Within DFT-r2SCAN, Rb2Se (space group Pnma) is found to have a volume of 39 Å³/atom. When Rb2Se (Fm-3m) is measured, the volume is 42.97 Å³/atom (diffraction).